First-principles data

monoclinic Mg2ZnSnO4 (C2/m, No. 12) was studied in PBEsol (remark: doubtful: it relaxed to a cell whose proportions differ from the given one's by over 8%), where its enthalpy of formation equals -1.8 eV/atom. Within MACE-MPA-0 (machine-learned potential), tetragonal Pd6AuCu (P4/mmm, No. 123) is found to have a V/N of 15 Å³ per atom. Within OFR2, CrB-type NbB (+2.25% biaxial strain in the (001) plane) is found to have a V/N of 12 Å³ per atom. As measured, unstrained NbB (Cmcm) has a volume of 11.39 Å³/atom (diffraction). tetragonal Zn2HfSe4 (I-42m, No. 121) was studied in LDA (remark: doubtful: it includes the strain energy of another functional's geometry), where its enthalpy of formation equals -0.7 eV/atom. Cd3Pb2Se3TeS (Cm) was studied in PBEsol, where its enthalpy of formation equals -0.4 eV/atom. Within SevenNet-l3i5 (machine-learned potential), tetragonal CoAu4Mg3 (I4/mmm, No. 139) (remark: without LO-TO splitting) is found to have a highest optical phonon frequency at Γ of 253 cm-1. Ba4Al6O12S (I-43m) was studied in PBEsol (remark: doubtful), where its direction-averaged hole mass m_h (harmonic mean) equals 5.711 m₀. orthorhombic PbO (Cmce, No. 64) (on the lattice of SnO) was studied in HSE06@PBE, where its calculated electronic band gap equals 2.4 eV. Experimentally, unstrained PbO (litharge (α, tetragonal), P4/nmm) has a band gap of 1.9 eV. Mn3Zn11 (Immm) was studied in PBEsol, where its density of states within about 0.4 eV of the Fermi energy equals 0.507 states/eV per atom, its DOS spin polarization near E_F equals -29.31 % and its maximum atom-resolved spin moment equals 3.280 Bohr magnetons. monoclinic Ti5Rh (C2/m, No. 12) was studied in MACE-MPA-0 (machine-learned potential), where its V/N equals 16 Å³ per atom. tetragonal MgCuSTe (P4/mmm, No. 123) (at 4.5 GPa) was studied in PBEsol, where its 589 nm refractive index equals 1.667, its Im(ñ) at 589 nm equals 0.826, its 193 nm refractive index equals 2.092 and its Im(ñ) at 193 nm equals 2.099. monoclinic C2H4N2O2 (P2_1/c, No. 14) was studied in HSE06+D3, where its V/N equals 9 Å³ per atom. As measured, it has a volume of 9.30 Å³/atom (diffraction).